[DFT (PBEsol)] ReSTe (F-43m): mean atomic volume = 21.0 Å³ per atom; vs experiment: volume 21.11 Å³/atom (296 K, diffraction)
[r²SCAN+D3(BJ)] Ti2Br5I (Amm2): mean atomic volume = 29.7 Å³ per atom
[MACE-MPA-0 (machine-learned potential)] Nb6MoPd (I4/mmm), -0.5% biaxial strain in the (110) plane: mean atomic volume = 17.3 Å³ per atom
[DFT (PBEsol)] Ba2SbVN4 (P4mm): mean atomic volume = 16.8 Å³ per atom
[DFT (PBEsol)] Sr3Ag2Zn2P4 (P-3m1), -1.2% equibiaxial strain in (10-10): mean atomic volume = 21.2 Å³ per atom
[DFT (r2SCAN)] 2H-LiTaS2 (P6_3/mmc): mean atomic volume = 15.6 Å³ per atom
[DFT (PBEsol)] anhydrous copper nitroprusside (FeCuC5N6O), -0.8% equibiaxial strain in (110): mean atomic volume = 18.9 Å³ per atom
[MACE-MPA-0 (machine-learned potential)] LaLuCu2O5 (Cm), +3.6% uniaxial strain along [010]: mean atomic volume = 13.2 Å³ per atom
[MS-B86bl] Zr5WZn2 (I4/mmm): mean atomic volume = 19.4 Å³ per atom
[SevenNet-0 (machine-learned potential)] Cu2HgGeS2Se2 (Fmm2): mean atomic volume = 22.2 Å³ per atom
[PET-OMat-S (machine-learned potential)] IrNiSi (P4/nmm), at p = 1.5 GPa: mean atomic volume = 12.5 Å³ per atom
[PET-OMat-S (machine-learned potential)] β-Nb2C (P-31m): mean atomic volume = 14.3 Å³ per atom
[PET-OMat-S (machine-learned potential)] Mg3Cu2Zn2P4 (P-3m1): mean atomic volume = 16.6 Å³ per atom
[SevenNet-0 (machine-learned potential)] Sr4Pb3O10 (I4/mmm): mean atomic volume = 16.2 Å³ per atom
[PET-MAD-S 1.6 (machine-learned potential)] BaNbS3 (Pm-3m), +1% equibiaxial strain in (001): mean atomic volume = 23.6 Å³ per atom
[PBEsol+D3(BJ)] H4SnNI3 (R3): mean atomic volume = 23.9 Å³ per atom